With revPBE+D3, we obtain for dicalcium cuprate (space group Immm) a lattice parameter a of 3.219 angstrom, a unit-cell parameter b of 3.798 angstrom and a c lattice constant of 12.109 angstrom. Experimentally, Ca2CuO3 (Immm) has a = 3.259, b = 3.779, c = 12.239 Å (diffraction, on the paper's own axes). Calculations on BaAg2SnS4 (space group I222) with HSE06 yield a lattice parameter a of 6.852 angstrom, a unit-cell parameter b of 7.318 angstrom and a c lattice constant of 8.218 angstrom. When it is measured, a = 6.854, b = 7.127, c = 8.117 Å (diffraction, on the paper's own axes). Calculations on hexagonal InGaO3 (space group P6_3/mmc) with optB88-vdW yield a lattice parameter a of 3.354 angstrom and a c lattice constant of 12.180 angstrom. When InGaO3 (P63/mmc) is measured, a = 3.31, c = 12.039 Å (database record of J. Inorg. Nucl. Chem. 30). With RPBE, we obtain for hcp thulium a lattice parameter a of 3.610 angstrom and a c lattice constant of 5.615 angstrom. Measurements on Tm (P63/mmc) find a = 3.53, c = 5.57 Å (hcp (A3)). With rVV10, we obtain for strontium boride (space group Pm-3m) a lattice parameter a of 4.195 angstrom. In the lab, SrB6 (Pm-3m) shows a = 4.195 Å (CaB6 type). With PBEsol, we obtain for Ba2InSbSe5 (space group Cmc21) a lattice parameter a of 4.276 angstrom, a unit-cell parameter b of 18.880 angstrom and a c lattice constant of 12.995 angstrom. Experimentally, it has a = 4.305, b = 18.968, c = 13.034 Å (153 K, X-ray diffraction, on the paper's own axes). Calculations on kesterite copper zinc tin sulphide with optB86b-vdW yield a lattice parameter a of 5.429 angstrom and a c lattice constant of 10.856 angstrom. Measurements on it find a = 5.455, c = 10.85 Å. With PBEsol, we obtain for samarium(III) phosphate (space group P2_1/c) a lattice parameter a of 6.321 angstrom, a unit-cell parameter b of 6.881 angstrom, a c lattice constant of 8.013 angstrom and a lattice angle β of 125.93 degrees. When it is measured, b = 6.888 Å (diffraction, on the paper's own axes). Calculations on sillenite-type bismuth silicon oxide with PBE yield a lattice parameter a of 10.280 angstrom. When it is measured, a = 10.103 Å (single crystal). With BLYP, we obtain for MgAl2O4 spinel (space group Fd-3m) a lattice parameter a of 8.209 angstrom. Measurements on it find a = 8.086 Å (spinel, in two-phase Mg/Al oxide calcined at 1173 K, powder XRD). With PBEsol, we obtain for scheelite calcium wolframate a lattice parameter a of 5.223 angstrom and a c lattice constant of 11.254 angstrom. In experiments on CaWO4 (I41/a), a = 5.242, c = 11.372 Å (scheelite, 298 K, X-ray diffraction). With r²SCAN+D4, we obtain for potassium cyanide (space group Pmmn) a lattice parameter a of 4.181 angstrom, a unit-cell parameter b of 6.074 angstrom and a c lattice constant of 5.310 angstrom. Experimentally, it has a = 4.192 Å (5 K, neutron powder diffraction, on the paper's own axes). Calculations on spinel mercury thioindate with PBEsol yield a lattice parameter a of 10.875 angstrom. In the lab, it shows a = 10.812 Å. Calculations on YCd4O(BO3)3 (space group Cm) with HSEsol yield a lattice parameter a of 7.847 angstrom, a unit-cell parameter b of 15.588 angstrom, a c lattice constant of 3.461 angstrom and a lattice angle β of 99.91 degrees. With PBE0, we obtain for monoclinic zirconium(IV) oxide (space group P2_1/c) a lattice parameter a of 5.151 angstrom, a unit-cell parameter b of 5.198 angstrom, a c lattice constant of 5.323 angstrom and a lattice angle β of 99.51 degrees. When it is measured, a = 5.147, b = 5.204, c = 5.313 Å (X-ray powder diffraction, on the paper's own axes). Calculations on calcite-type nickelous carbonate with vdW-DF2 yield a lattice parameter a of 4.715 angstrom and a c lattice constant of 15.123 angstrom. In the lab, it shows a = 4.598, c = 14.723 Å (calcite type, 299 K, X-ray diffraction). Calculations on α-niobium hemicarbide (space group Pnma) with PBE+D3 yield a lattice parameter a of 10.865 angstrom, a unit-cell parameter b of 3.071 angstrom and a c lattice constant of 4.939 angstrom. With LAK, we obtain for Be3Mn4Si3O12S (space group P-43n) a lattice parameter a of 8.302 angstrom. In experiments on it, a = 8.29 Å (helvite). Calculations on strontianite (strontium carbonate) with LDA yield a lattice parameter a of 5.785 angstrom, a unit-cell parameter b of 5.029 angstrom and a c lattice constant of 8.310 angstrom. When it is measured, a = 6.02, b = 5.093, c = 8.376 Å (diffraction, on the paper's own axes). Calculations on A15 Cr3Ga (space group Pm-3n) with vdW-DF3-opt2 yield a lattice parameter a of 4.558 angstrom. Measurements on it find a = 4.65 Å (A15). With revPBE+D3, we obtain for sinoite (disilicon dinitride oxide) a lattice parameter a of 8.885 angstrom, a unit-cell parameter b of 5.454 angstrom and a c lattice constant of 4.843 angstrom. Measurements on it find a = 8.871, b = 5.491, c = 4.85 Å (diffraction, on the paper's own axes). Calculations on Fe2VSn (space group Fm-3m) with r²SCANh yield a lattice parameter a of 6.074 angstrom. In the lab, it shows a = 5.959 Å (diffraction). With HSE06, we obtain for chalcopyrite CuAlS2 (space group I-42d) a lattice parameter a of 5.338 angstrom and a c lattice constant of 10.482 angstrom. Experimentally, it has a = 5.323, c = 10.44 Å (chalcopyrite, 298 K). Calculations on RuGa2 (space group Fddd) with BLYP yield a lattice parameter a of 4.895 angstrom, a unit-cell parameter b of 8.538 angstrom and a c lattice constant of 8.813 angstrom. Experimentally, RuGa2 (Fddd) has a = 8.19, c = 8.712 Å (orthorhombic TiSi2 type, ceramic, powder XRD, on the paper's own axes).